Calculated properties

r²SCAN+U gives Mn2FeSbO6 [R3] a highest magnetic moment on any atom of 4.17 μB, a magnetization of 0.51 T and an energy of the lowest non-ferromagnetic order relative to the ferromagnetic state of -99 meV per magnetic atom. Measurements on Mn2FeSbO6 (ilmenite-type, Fe/Sb disordered, R-3) find a saturation moment per atom of 0.435 μB (ceramic, 10 K, SQUID magnetometry).